DFT results

Formula  Symmetry  Case  Functional  Remark  Result  experimental value
orthorhombic GeAsSe  Pnna  two-dimensional (2D) nanosheet, 2 ML  r²SCAN+D3(BJ)  -  calculated VBM–CBM gap 2.10 eV  -
α-AuTi3  Pm-3m  -  GGA-PBE  -  calculated VBM–CBM gap 0.00 eV  AuTi3 (A15, Pm-3n): band gap 0 eV (a metal, no gap)
trigonal Rb2PdC2  P-3m1  -  GGA-PBEsol  -  a 5.338 Å; cell length c 5.235 Å; calculated density 3.874 g/cm³; average nearest-neighbor distance 2.155 Å; mean bond length at the Pd site for 2-fold coordination 1.981 Å  a = 5.36 Å (295 K, synchrotron powder diffraction)
tetragonal Ni2SeTe  P4mm  two-dimensional (2D) nanosheet, 1L  r²SCAN  -  calculated VBM–CBM gap 0.00 eV  -
monoclinic V2Mo8Ge3Si3  C2  -  GGA-PBE  -  density of states within about 0.4 eV of the Fermi energy 0.661 states/eV per atom  -
Si (elemental silicon)  -  In on a lattice site (In_{Si}), 1/54 substitution  LDA  doubtful  total magnetic moment per cell 0.194 μB; maximum atom-resolved spin moment 0.024 μB  -
trigonal Ge3C  P3m1  -  GGA-PBEsol  doubtful  density of states within about 0.4 eV of the Fermi energy 0.180 states/eV per atom  -
monoclinic CsH2AsO4 (caesium dihydrogen arsenate)  P21/m  -  HSE  -  calculated VBM–CBM gap 6.05 eV  -
rhombohedral Sn2SSe (11-20)  R-3m  d_slab = 4.1 Å  GGA-PBEsol  -  average nearest-neighbor distance 2.651 Å; slab thickness between the outermost nuclei 2.077 Å; shortest interatomic distance d_min 2.618 Å  -
beta-potassium bismuth disulfide (11-20)  -  d_slab = 6.2 Å  HSE06@PBE  -  electron affinity 3.26 eV  -
rock-salt lead monoselenide  Fm-3m  neutral Pb monovacancy (V_{Pb}), periodic cell with 32 atoms  HSE  -  calculated maximum gap around the Fermi energy 0.818 eV; calculated energy gap between occupied and unoccupied states 0.000 eV; total magnetic moment per cell 2 μB; maximum atom-resolved spin moment 0.083 μB  undoped PbSe (cubic, Fm-3m): band gap 0.28 eV (direct)
orthorhombic HfTiGe2O8  Immm  neutral Hf-on-Ge antisite (Hf_{Ge}), 36-atom cell, chemical potentials of the pure elements  r²SCAN  doubtful  ΔEf -5.42 eV  -
monoclinic InGaSc2Al2N6  Cm  -  PET-OMat-S (machine-learned potential)  doubtful: the cell and its end members may not have kept one structure  energy of mixing ΔE_mix (reference states: InGaAl4N6 and InGaSc4N6, both in space group Cm) 55.47 meV per atom  -
monoclinic InGaSb2  Cm  -  PET-OMat-S (machine-learned potential)  -  VRH shear modulus G 22.47 GPa; polycrystalline Young's modulus (Hill) 57.75 GPa; νH 0.285; aggregate compressional wave velocity VP 3.330 km s⁻¹; isotropic aggregate VS 1.827 km s⁻¹; ΘD (elastic) 203.7 K  -
rhombohedral ScAsSe2Te  R3m  two-dimensional (2D) nanosheet, 1L  PBE+D3(BJ)  doubtful  electron affinity 5.06 eV  -
orthorhombic Fe2PtCo (110)  Pmmm  d_slab = 4.2 Å  PET-OMat-S (machine-learned potential)  -  γ_surf 1.75 J/m2  -
TaRhTe3S  -  sheet  GGA-PBE  -  average nearest-neighbor distance 2.584 Å; geometric thickness (center to center of the outermost atoms) 4.061 Å; a 3.684 Å; lattice parameter b 12.50 Å; mean bond length at the Te site for 3-fold coordination 2.760 Å; mean bond length at the S site for 3-fold coordination 2.431 Å  -
orthorhombic Sb2Se3 (antimony(III) selenide)  Pnma  two-dimensional (2D) nanosheet, 2 ML  PBE+D3(BJ)  -  electron affinity 4.20 eV  Sb2Se3 (Pnma): electron affinity 4.15 eV
rhombohedral ZnSnN2 (zinc tin nitride)  R3m  (11-20) slab, d_slab = 8.5 Å  GGA-PBEsol  -  calculated VBM–CBM gap 0.15 eV  -
cubic Al3Co  Pm-3m  -  LDA  -  density of states within about 0.4 eV of the Fermi energy 0.410 states/eV per atom  -
rhombohedral InGaAsSb (11-20)  R3m  d_slab = 8.8 Å  GGA-PBE  -  average nearest-neighbor distance 2.578 Å; slab thickness between the outermost nuclei 7.204 Å; shortest interatomic distance d_min 2.465 Å  -
B27 iron monoboride (001)  -  d_slab = 4.0 Å  r²SCAN  -  net magnetic moment μ 1.09 μ_B/atom  -
tetragonal ScN (scandium(III) nitride)  I4/mmm  biaxially strained by -3% in the (001) plane  GGA-PBE  -  a 3.094 Å; cell length c 4.588 Å  -
hexagonal TaMoSe4  P-6m2  Bi at the Se position (Bi_{Se}) (next to 3 Mo), 1/16 substitution  GGA-PBEsol  doubtful  density of states within about 0.4 eV of the Fermi energy 0.508 states/eV per atom  -
orthorhombic WMo (001)  Pmmm  d_slab = 6.7 Å  GGA-PBE  doubtful: it includes the strain energy of another functional's geometry  γ_surf 3.22 J/m2  -
ZrTaC2  P4/mmm  Ti substituting for Ta, under -1.6% of biaxial strain in the (001) plane, 1 in 8  GGA-PBE  -  ΔE_sub -0.32 eV  -
rhombohedral SnBiSbTe4  R3m  -  HSE  -  calculated VBM–CBM gap 0.49 eV  -
tetragonal BiTaO4 (bismuth orthotantalate)  I41/amd  (110) slab, d_slab = 5.3 Å  revPBE  doubtful: it includes the strain energy of another functional's geometry  γ_surf 0.44 J/m2  -
HfSSe  P3m1  sheet, 2 layers  r²SCAN  -  calculated VBM–CBM gap 0.95 eV  -
Al2SeS  -  sheet  r²SCAN  -  ionisation energy 6.25 eV  -
orthorhombic TaNb2Co3Ge2Si  Amm2  -  SevenNet-l3i5 (machine-learned potential)  -  V/N 14.1 Å^3/atom  -
monoclinic TeSe (100)  C2  d_slab = 22.3 Å  GGA-PBEsol  -  average nearest-neighbor distance 2.617 Å; slab thickness between the outermost nuclei 20.34 Å; shortest interatomic distance d_min 2.534 Å  -